intermetallic Hf2TaPt9 (space group P4/mmm, no. 123) by r2SCAN => lattice parameter a 3.991 Å, lattice constant c 12.01 Å
barium manganese nitride Ba3MnN3 (space group P63/m, no. 176) by r2SCAN => lattice parameter a 8.144 Å, lattice constant c 5.504 Å [measured: a = 8.05 Å]